Calculated properties

Compound & Symmetry & Case & Functional & Remark & Result & experiment \\
\hline
ZnPbF6 & R-3 & +1% strain applied along the [1-100] axis & DFT-r2SCAN & without LO-TO splitting & ω_max(Γ) 545 cm-1 & - \\
LaNiSb & F-43m & - & DFT-PBEsol & without LO-TO splitting & ω_max(Γ) 166 cm-1 & - \\
InGa4P5 & Imm2 & - & DFT-r2SCAN & - & lowest q = 0 optical phonon frequency ν_opt (minus sign if imaginary) 70.51 cm-1; κl,avg (300 K) 44.54 W m⁻¹ K⁻¹; mean κ_lat of the monoisotopic crystal at T = 300 K 46.45 W m⁻¹ K⁻¹ & - \\
MnCo2Sn3 & Cmmm & biaxial ε∥ = -1%, (100) plane & DFT-r2SCAN & - & net spin moment 0.74 μ_B/atom & - \\
V6Mn4CoPd & I4/mmm & - & optB88-vdW & doubtful: it includes the strain energy of another functional's geometry & formation enthalpy -0.10 eV/atom & - \\
Cu2In & R3m & - & DFT-HSE06 & doubtful & average DOS within approximately ±0.2 eV of the Fermi level 0.249 states/eV per atom; mean magnitude of the group velocity on the Fermi surface 11.95 10⁵ m/s & - \\
Rb2NaHgF6 & Fm-3m & - & r2SCAN+SOC & - & V/N 16.9 Å3/atom & - \\
AlBN2 & R3m & +0.8% strain applied along the [0001] axis & rMGGAC & - & computed bandgap energy 3.99 eV & - \\
GePtO4 & I41md & - & SevenNet-l3i5 (machine-learned potential) & - & V/N 10.7 Å3/atom & - \\
Zr3ON & R-3 & - & DFT-r2SCAN & - & average DOS within approximately ±0.2 eV of the Fermi level 0.461 states/eV per atom & - \\
Ba2Sr2InGa3Al4 & I4mm & - & DFT-HSE06 & - & computed bandgap energy 0.00 eV & - \\
2H-aluminium nitride & - & - & DFT-HSE06 & - & V/N 10.4 Å3/atom & volume 10.43 Å³/atom (diffraction) \\